4H-Ge (P63/mmc), -2.4% uniaxial strain along [11-20], other dimensions held / DFT (PBEsol) / theoretical energy gap 0.00 eV
CsH2N (Cm) / HSE06 hybrid DFT / theoretical energy gap 3.08 eV
Cu2 Hf1 P2 (P-3m1), at 2 GPa / DFT (PBEsol) / theoretical energy gap 0.00 eV
Cu1 Nb1 O3 (C2/m), -1.5% biaxial strain in the (100) plane / HSE06 hybrid DFT / theoretical energy gap 2.36 eV [lab value: unstrained Cu1 Nb1 O3 (C2/m): band gap = 2.0 eV]
Cd1 Hg2 S5 Se1 Zn3 (Cm), on the lattice of MgZn3Hg2S5Se / r2SCAN meta-GGA / theoretical energy gap 0.89 eV
B2 Fe3 Ni1 (Fmm2) / optB86b-vdW / theoretical energy gap 0.00 eV
Ba2 Ge1 Si3 Sr2 Zn4 (I4mm) / r2SCAN meta-GGA / theoretical energy gap 0.00 eV
Ge1 H4 (I-43m) / mTASK / theoretical energy gap 10.88 eV
delafossite ScCuO2 (R-3m), -2.4% uniaxial strain along [1-100], other dimensions held / r2SCAN meta-GGA / theoretical energy gap 2.37 eV [lab value: unstrained ScCuO2 (3-layer polytype, R-3m): optical gap = 3.88 eV (powder, UV-vis absorption spectra)]
Rb1 S2 Y1 (R-3m), at 1 GPa / HSE06@PBE / theoretical energy gap 3.26 eV [lab value: Rb1 S2 Y1 (R-3m): band gap = 4.04 eV (doped, band edge in photoluminescence excitation)]
Mg1 Na2 Se4 Si1 (I-42m) / LDA+SOC / theoretical energy gap 2.11 eV
O3 Sn1 Sr1 (Imma), +6.75% shear strain between [001] and [100] / LC-ωPBE / theoretical energy gap 9.07 eV [lab value: unstrained O3 Sn1 Sr1 (Pnma): band gap = 4.0 eV (approximate value)]